Calculated properties

DFT-r2SCAN predicts that Ag3P11 (Cm, No. 8) ((100) plane strained biaxially by -2%) has a volume of 19.8 Å³/atom. In experiments on unstrained Ag3P11 (Cm), the volume is 20.31 Å³/atom (diffraction).

rVV10 predicts that RuPtRhAl (F-43m, No. 216) has a volume of 14.9 Å³/atom.

DFT-r2SCAN gives BaSrHgSi (F-43m, No. 216) a volume of 31.8 Å³/atom.

r2SCAN+D3(BJ) predicts that C4H10 (P2_1/c, No. 14) ((001) plane strained biaxially by -1.2%) (remark: doubtful: two programs disagree under rVV10) has a volume of 7.4 Å³/atom.

MACE-MPA-0 (machine-learned potential) predicts that rhombohedral AgBiSe2 (at 6 GPa) has a volume of 23.2 Å³/atom. Measurements on AgBiSe2 (R-3m) at ambient pressure find a volume of 24.77 Å³/atom (diffraction).

DFT-r2SCAN predicts that MgPtNiIn (F-43m, No. 216) (at 6 GPa) has a volume of 15.0 Å³/atom.

PET-OMAD-S (machine-learned potential) predicts that InGa3Al3P7 (R3m) has a volume of 21.0 Å³/atom.

DFT-PBEsol predicts that Cd3ZnS2Te2 (R3m) (-0.5% biaxial strain in the (0001) plane) has a volume of 27.5 Å³/atom.

r2SCAN+rVV10 predicts that CSe2 (P4_2/mnm, No. 136) (initial symmetry P42/mnm) has a volume of 29.9 Å³/atom.

DFT-PBEsol gives CsAgF6 (R-3, No. 148) a volume of 17.7 Å³/atom.

DFT (LDA) predicts that AgGaS2 (P3m1) has a volume of 17.8 Å³/atom. Experiment gives AgGaS2 (I-42d) a volume of 21.15 Å³/atom (diffraction).

DFT-PBEsol predicts that CoNi2Ag3Sn6 (Pm, No. 6) has a volume of 19.0 Å³/atom.